DFT results

| crystal | symmetry | system | lab value | functional | remark | volume per atom [Å^3/atom] |
|---|---|---|---|---|---|---|
| rock-salt YAs | - | - | volume = 24.21 Å³/atom (diffraction) | vdW-DF2 | - | 26.5 |
| SnGe3C2 | P3m1 | -0.8% biaxial strain in the (0001) plane | - | r²SCAN | - | 16.8 |
| TiNb3B4 | Cm | - | - | r²SCAN | - | 11.2 |
| Li2LaAlO4 | I-42m | - | - | MACE-MPA-0 (machine-learned potential) | - | 11.6 |
| NiZnYGe2 | F222, #22 | - | - | HSE | - | 16.8 |
| Be4IrGa | F-43m | - | - | LDA | - | 9.3 |
| wurtzite CdO | P63mc, #186 | initial structure: wurtzite | CdO (Fm-3m): volume = 12.95 Å³/atom (diffraction) | r²SCAN | - | 16.5 |
| ZrTiNi2Ge4 | P4mm | at 10 GPa | - | rev-vdW-DF2 | - | 14.5 |
| Sn2RbCsO3 | R-3m, #166 | under 3 GPa | - | LDA | - | 21.5 |
| L12 Pd3Fe | - | - | - | MEAM (force field) | - | 14.2 |
| Al2InN3 | Imm2, #44 | -0.5% isotropic strain within the (010) plane | - | GAM | - | 12.2 |
| BiAuOSe | P4/nmm, #129 | - | - | r2SCAN+D3(BJ) | - | 18.7 |
| PbSiN2 | I-42d, #122 | - | - | HSE | - | 13.5 |
| Ca2CuSi | Fm-3m | - | - | r2SCAN+SOC | - | 22.3 |
| W3Ge5As | C2 | - | - | r2SCAN+SOC | - | 15.3 |
| AgIn4AlTe8 | P-42m | - | - | GGA-PBEsol | - | 33.6 |
| tetragonal SiS2 | I-42d, #122 | - | volume = 21.34 Å³/atom (diffraction) | PET-MAD-S 1.6 (machine-learned potential) | - | 22.4 |
| MoNbSi2 | Imm2, #44 | - | - | GGA-PBEsol | - | 15.7 |
| AlB2-type NbB2 | P6/mmm, #191 | +1.6% isotropic strain within the (10-10) plane | - | PET-OMAD-S (machine-learned potential) | - | 9.3 |
| beta-BeO | - | +0.5% uniaxial deformation along [001] | unstrained BeO (P42/mnm): volume = 6.97 Å³/atom (diffraction) | GGA-PBEsol | - | 7.1 |
| CuIr2Ta | I4/mmm, #139 | +0.8% isotropic strain within the (001) plane | - | BLYP | - | 15.6 |
| MnCo2Ni2 | C2/m | - | - | GGA-PBEsol | - | 10.5 |
| CuNiMg2 | P4/mmm, #123 | - | - | LDA | - | 14.0 |
| CuNa2As | Cmcm, #63 | +1% uniaxial deformation along [001] | - | r²SCAN | - | 20.8 |
| GaSnAgF6 | P3, #143 | -1.5% isotropic strain within the (0001) plane | - | GGA-PBEsol | - | 13.7 |
| KClF2 | R-3m, #166 | - | - | HISS | doubtful: the cell's symmetry or starting geometry may have kept it from a lower structure | 23.1 |
| MoZn3 | P4/mmm | - | - | HSEsol+SOC | - | 14.2 |
| Ag3PtSc4 | P4/mmm, #123 | - | - | GGA-PBEsol | - | 18.8 |
| Sc2GaAlN4 | P4/mmm | - | - | PET-OMat-S+D3(BJ) (machine-learned potential) | - | 10.2 |
| LiScCuAl | F-43m | - | - | r²SCAN | - | 15.0 |
| Nb2CrMn | Fm-3m | - | - | HSEsol | - | 13.9 |
| Sn5S2Se3 | I4/mmm | - | - | r2SCAN+rVV10+SOC | - | 25.7 |